Compound & Symmetry & System & expt. & Functional & Average volume per atom [Å³/atom] \\
\hline
Ta6MnNi2 & I4/mcm, #140 & NSP calculation & - & r2SCAN & 15.5 \\
HfO2 & Pca21 & - & HfO2 (P21/c): volume = 11.53 Å³/atom (diffraction) & r2SCAN & 11.1 \\
YMg2Cu3As4 & P4/nmm, #129 & NSP calculation & - & r2SCAN & 17.3 \\
elpasolite Cs2KScCl6 & Fm-3m & - & - & r²SCAN0 & 32.4 \\
CuVO3 & P2_1/m, #11 & - & - & r2SCAN & 10.9 \\
β-NaBH4 & P4_2/nmc, #137 & - & - & r²SCAN+rVV10 & 8.7 \\
RbZnPO4 & P2_1, #4 & - & - & r2SCAN & 15.3 \\
Mo2O5 & C2/c, #15 & - & - & r²SCAN+U & 15.4 \\
AuInSn & F-43m, #216 & - & - & r2SCAN & 24.4 \\
LaMnO4 & I4_1/amd, #141 & - & - & PBE & 15.2 \\
K2B3O4F(BF4)2 & P1, #1 & - & - & PBE & 15.1 \\
ilmenite-type MnSnO3 & - & - & volume = 12.02 Å³/atom (diffraction) & r²SCAN+rVV10 & 11.9 \\
PdSe2 & C2/m, #12 & - & PdSe2 (Pbca): volume = 21.20 Å³/atom (diffraction) & r²SCAN+rVV10 & 22.8 \\
Rb4CoO2F3 & Cmmm, #65 & - & - & r2SCAN & 23.9 \\
PbI2 & P3m1, #156 & - & volume = 41.84 Å³/atom (diffraction) & PBE & 49.5 \\
Na3ScBr6 & P-31c, #163 & - & volume = 29.78 Å³/atom (diffraction) & PBE & 31.4 \\
Cs5S2Cl & P2_1/c, #14 & - & - & r²SCAN+rVV10 & 39.5 \\
double perovskite La2NiMnO6 & P2_1/c, #14 & - & - & r²SCAN+U & 11.7 \\
BaCu2As2 & I4/mmm & - & - & LDA & 19.1 \\
Au3Cd & I4/mmm, #139 & - & Au3Cd (P4/mmm): volume = 17.46 Å³/atom (diffraction) & r2SCAN & 18.0 \\
NbIBr3 & Cc, #9 & - & - & r²SCAN+D4 & 31.0 \\
CsCu2Br3 & Cmcm, #63 & - & volume = 29.52 Å³/atom (diffraction) & HSEsol & 28.6 \\
Cs2NiO2 & I4/mmm, #139 & - & - & r²SCAN+rVV10 & 25.4 \\
GdNiSb & P6_3/mmc, #194 & - & - & r2SCAN & 21.5 \\
Lu2Rh6B & Fm-3m, #225 & - & - & r2SCAN & 14.7 \\
MnHf2O5 & Cmcm, #63 & - & - & PBE & 14.0 \\
CrTiO4 & Cmmm & - & - & r²SCAN+rVV10 & 9.9 \\
Sc3SiN & Pm-3m, #221 & - & - & r2SCAN & 16.2 \\
K3TlO3 & P21/c & - & - & r2SCAN & 20.5 \\
Bi2InO6 & P4_2/mnm, #136 & - & - & r2SCAN & 14.0 \\
Ir3Sn7 & Im-3m, #229 & - & volume = 20.45 Å³/atom (diffraction) & PBE & 21.5 \\
CrTi2O5 & P2/m, #10 & - & CrTi2O5 (C2/c): volume = 10.37 Å³/atom (diffraction) & r²SCAN+U & 10.7 \\